Computed values

formula  space group  system  expt.  theory  remark  result
SnSiGe2(11-20) surface  #160  8.2 Å film, hydrogen-capped  -  DFT (PBEsol)  -  electron affinity 3.5 eV
Ga3InN4  #186  neutral vacancy on the In sublattice, 32-atom cell  -  HSE06@PBE  -  theoretical gap between filled and empty levels 0.961 eV; net spin moment of the cell 3 μB; largest spin moment on one atom 0.260 μB
NiCoFe2(110) surface  #123  6.1 Å film  -  EAM (force field)  -  surface energy 1.7 J/m²
HfMoN2  P3  neutral Mo vacancy (3-fold site), 36-atom cell, from the pure elements  -  r2SCAN+rVV10  doubtful: it includes the strain energy of another functional's geometry  formation energy 4.1 eV
MoN  -  (11-20) film, about 7 Å thick, with Nb for the outermost Mo  -  DFT (PBE)  -  density of states at the Fermi level 0.556 states/eV per atom
L10 PdPt  #123  neutral Pd on the Pt site, under -0.5% of biaxial strain in the (001) plane, 32-atom cell, Pd-rich  -  PBE+rVV10L  doubtful: it includes the strain energy of another functional's geometry  formation energy 0.0 eV
MgF2  -  (100) film, about 9 Å thick, with H for the outermost F  -  DFT (PBE)  -  ionization potential 6.5 eV
W2S3Se  Cm  sheet, 1 layer  -  r2SCAN meta-GGA  doubtful  ionization potential 5.5 eV
Zn4SSeTe2  #8  -  -  Stillinger-Weber (force field)  without LO-TO splitting  highest zone-center phonon frequency 417 cm⁻¹
In (indium)  -  (001)-cut slab, about 13 Å thick, with Zn for the outermost In  -  WC  doubtful  density of states within about 0.2 eV of the Fermi level 0.405 states/eV per atom
NiCu  P-6m2  (11-20) surface, 3.7 Å film  -  EAM (force field)  -  surface energy 1.9 J/m²
rock salt hafnium carbide(001) surface  -  16.1 Å film  HfC (phase not stated): mean surface energy 2.13 J/m² (1723 K, multiphase equilibrium)  DFT (PBEsol)  -  surface energy 2.0 J/m²
SnGeSi10  #8  neutral Ge interstitial, 36-atom cell, from the pure elements  -  MACE-MPA-0 (machine-learned potential)  -  formation energy 2.8 eV
MgGePb2N4  #82  -  -  DFT (PBE)  -  density of states within about 0.4 eV of the Fermi level 0.191 states/eV per atom
YCl3  C2/m  sheet, 1 layer  -  HSE06@PBE  -  ionization potential 9.3 eV
Pt6ZrCa  #123  neutral Pt interstitial, 32-atom cell  -  DFT (PBE)  -  largest shift of a host atom 1.128 Å
SnGeSi2O8  #5  neutral vacancy on the O sublattice (site 3 of 4), 24-atom cell  -  HSE06@PBE  -  theoretical widest gap near the Fermi level 4.908 eV; theoretical gap between filled and empty levels 4.908 eV
SnGe  #156  under +1% of biaxial strain in the (0001) plane  -  DFT (PBEsol)  -  theoretical gap between filled and empty levels 0.000 eV
In2Al3GaN6  Cm  -  -  PBE0@PBE  -  theoretical band gap 3.1 eV
trigonal tellurium  #154  Sb at a substitutional site, 11.1% Sb  -  PBE+D3(BJ)  -  lattice constant a 4.233 Å; lattice constant c 5.844 Å; change in volume per atom -2.872 %
Ge3Si(11-20) surface  #160  10.0 Å film, hydrogen-capped  -  DFT (PBE)  -  distance between the film's outermost nuclei other than H 8.033 Å; shortest distance between two atoms other than H 2.406 Å
EuS (europium sulfide)  #225  -  volume 26.58 Å³/atom (diffraction)  MACE-MPA-0 (machine-learned potential)  -  volume 25 Å³ per atom
Si8Ge3C  Pm  -  -  DFT (PBEsol)  -  formation energy 0.4 eV per atom
Si4C3Ge  #115  neutral interstitial F, 32-atom cell  -  r2SCAN+SOC  -  density of states within about 0.4 eV of the Fermi level 0.135 states/eV per atom